DFT results

Compound  Space group  System  Method  Remark  Result  measured
cesium gadolinium mercury selenide (CsGdHgSe3)  Cmcm, #63  -  DFT (LDA)  -  a 4.191 Å; cell parameter along the b axis 15.456 Å; c 10.833 Å  a = 4.276, b = 15.877, c = 11.114 Å (153 K, diffraction, on the paper's own axes)
hcp Sc  P63/mmc  -  r2SCAN0  -  a 3.290 Å; c 5.355 Å  a = 3.31 Å (hcp)
CsCl-type LuIr  -  -  rev-vdW-DF2  -  E_f -0.9 eV/atom  formation enthalpy = -171 kJ/mol (298 K, high temperature calorimetry)
strontium gold silicide (SrAuSi3)  I4mm, #107  -  AM05  -  a 4.398 Å; c 9.790 Å  a = 4.409, c = 9.947 Å
HfAg intermetallic  P4/nmm, #129  -  HSE06+D3  -  a 3.380 Å; c 6.520 Å  -
BSb  F-43m, #216  -  DFT (LDA)  -  E_f 0.4 eV/atom  -
Ag2CrO4  Pnma  -  r2SCAN0  -  mean atomic volume 14 Å³/atom  volume = 13.99 Å³/atom (diffraction)
α-NbO2  I4_1/a, #88  -  MS2  -  a 13.707 Å; c 5.993 Å  a = 13.71, c = 5.985 Å (tetragonal, superstructure cell of rutile type)
Os  P6_3/mmc, #194  -  r2SCAN0  -  a 2.718 Å; c 4.273 Å  a = 2.735, c = 4.318 Å (hcp)
europium manganese oxide (EuMnO3)  Pnma, #62  -  rev-vdW-DF2  -  mean atomic volume 11 Å³/atom  volume = 11.67 Å³/atom (diffraction)
C11b WSi2  -  -  hybrid DFT (HSE06)  -  elastic modulus C33 599 GPa; elastic modulus C44 228 GPa; elastic modulus C66 223 GPa  C33 = 552.3 GPa, C44 = 211.6 GPa, C66 = 217.5 GPa
CrC6O6  Pnma, #62  -  optB88-vdW  -  E_f -0.8 eV/atom  -
zinc-blende GaAs  -  r²SCAN-relaxed geometry  an optimally tuned hybrid with spin-orbit coupling  -  calculated band gap 1.2 eV  band gap = 1.42 eV (zincblende, 298 K)
ThCr2Si2-type LaPd2As2  -  -  DFT (r2SCAN)  -  longitudinal wave velocity vl 4.43 km s⁻¹; S-wave velocity VS 2.19 km s⁻¹; Debye temperature 270 K  Debye temperature = 261 K (ThCr2Si2 type, collapsed tetragonal, calorimetric)
cubic ThO2  -  -  vdW-DF-cx  -  calculated band gap 4.4 eV  band gap = 5.4 eV (fluorite (cubic), single crystal, spectroscopic ellipsometry)
orthorhombic BeSiN2  Pna21  -  HSE06+D3  -  bulk modulus K 250 GPa  -
rock-salt YS  -  -  revPBE+D3  -  bulk modulus K 104 GPa  bulk modulus = 93 GPa
rhenium silicide (Re4Si7)  Cm, #8  -  vdW-DF2  -  mean atomic volume 15 Å³/atom  -
cubic BaF2  Fm-3m, #225  -  revPBE  -  high-frequency relative permittivity 2.28  electronic permittivity = 2.1
Mg2Cu intermetallic  Fddd, #70  -  DFT (r2SCAN)  -  mean atomic volume 18 Å³/atom  volume = 18.22 Å³/atom (diffraction)
La4FeSb2S10  Pbcm, #57  -  r2SCAN+D3  in its own antiferromagnetic order  total magnetic moment per atom 0.0 μB/atom  -
YbVO4  I41/amd  -  BLYP  without LO-TO splitting  highest optical phonon frequency at Γ 846 cm⁻¹  highest zone-centre phonon = 898 cm⁻¹ (Raman)
marcasite-type RuP2  Pnnm  -  revPBE+D3  -  a 5.080 Å; cell parameter along the b axis 5.840 Å; c 2.834 Å  a = 5.117, b = 5.891, c = 2.871 Å (diffraction, on the paper's own axes)
silver molybdenum oxide (Ag2Mo2O7)  P-1, #2  -  r2SCANh  -  high-frequency relative permittivity 4.83  -